First-principles data

Compound  Space group  System  Functional  Remark  Result  experimental value
CuAu-type copper gallium sulfide  -  -  MS0  -  hole effective mass m_h* harmonically averaged over directions 0.433 mₑ  CuGaS2 (I-42d): hole mass 0.69 m_e (single crystal, Hall-effect analysis)
ordered Mg₁.₅Zn₀.₅SnO₃  P4mm  at 6 GPa  rev-vdW-DF2  -  hole effective mass m_h* harmonically averaged over directions 1.143 mₑ  -
Ti₂RhNi₈  C2/m  -  HSE06  -  calculated band gap 0.00 eV  -
wurtzite zinc polonide  -  +3% biaxial strain in the (0001) plane  r2SCAN+SOC  -  volume per atom 33.5 Å^3/atom  unstrained ZnPo (F-43m): volume 31.39 Å³/atom (diffraction)
BaGe₃O₄  P6̄2c  -  r2SCAN  -  volume per atom 17.0 Å^3/atom  -
Ga₆P₂AsSb₃  P3m1  -  r2SCAN0  doubtful  calculated band gap 0.57 eV  -
Pb₃Cd₂S₅  R3m  -  r2SCAN+rVV10  -  E_form -0.71 eV atom⁻¹  -
low-pressure magnesium boron nitride  -  -  PET-OMat-S (machine-learned potential)  -  arithmetic mean of the Voigt and Reuss shear moduli 25.43 GPa; Young's modulus (Voigt–Reuss–Hill average) 70.35 GPa; elastic stiffness coefficient c11 149.1 GPa; elastic stiffness coefficient c12 82.29 GPa; elastic stiffness coefficient c13 57.67 GPa; elastic stiffness coefficient c33 211.8 GPa  -
ScNiSb  F-43m  on the lattice of LuNiSb  AM05+U  -  net magnetization 0.00 μB per atom  -
CsBaP  P4/nmm  -  HSE06  -  calculated minimum direct band gap 1.602 eV; arithmetic mean of the Voigt and Reuss shear moduli 5.12 GPa; Young's modulus (Voigt–Reuss–Hill average) 13.89 GPa; elastic stiffness coefficient c11 29.33 GPa; elastic stiffness coefficient c12 4.51 GPa; elastic stiffness coefficient c13 12.01 GPa  -
PtMg7  Fm-3m  -  LDA  -  electronic DOS in a window of about ±0.2 eV centered on the Fermi energy 0.378 states/eV per atom  -
LaPt₂Zn₂  P4/mmm  -  optPBE-vdW  -  volume per atom 20.3 Å^3/atom  -
InGaTe₃  Cmc2₁  -  HSE06+D3  -  calculated minimum direct band gap 1.254 eV  -
Sr2GeO2S2  C2/m  -  mBJ  doubtful  hole effective mass m_h* harmonically averaged over directions 1.429 mₑ  -
Cs2Rb2HgSb2  R-3m  -2% biaxial strain in the (0001) plane  PBEsol+D3  -  effective mass of electrons 0.28 mₑ  -
ScPdNiGa  P6₃mc  -  PET-OMat-S (machine-learned potential)  -  arithmetic mean of the Voigt and Reuss shear moduli 40.63 GPa; Young's modulus (Voigt–Reuss–Hill average) 109.2 GPa; elastic stiffness coefficient c11 185.6 GPa; elastic stiffness coefficient c12 97.93 GPa; elastic stiffness coefficient c13 80.27 GPa; elastic stiffness coefficient c33 167.8 GPa  -
Cr₂GaN  R3m  spins ferromagnetic  SOGGA  -  volume per atom 10.6 Å^3/atom  -
Pt₃RhCo₆  P3m1  -  MACE-MPA-0 (machine-learned potential)  -  elastic stiffness coefficient c44 71.10 GPa; Poisson's ratio (Voigt–Reuss–Hill average) 0.314; longitudinal acoustic velocity (polycrystalline average) 5.139 km s⁻¹; isotropic aggregate V_S 2.676 km s⁻¹; Debye temperature from elastic constants 378.3 K  -
Hf₄CoGa  P4/mcc  -  PBEsol  -  E_form -0.36 eV atom⁻¹  -
Bi₆In₂N  Fm3̄m  -  PBEsol  -  calculated band gap 0.00 eV  -
Sn₂NiF₆  P3̄  spins alternating (10-10) planes  rVV10  -  volume per atom 13.7 Å^3/atom  -
Mn4Pt2LiCu  C222  -  SevenNet-l3i5 (machine-learned potential)  -  E_form -0.15 eV atom⁻¹  -
BaY₂Se₃  P3̄m1  C2/m order  HSE06  -  calculated band gap 0.00 eV  -
ZnSn4Se5  R-3m  -  PBEsol  -  E_form -0.42 eV atom⁻¹  -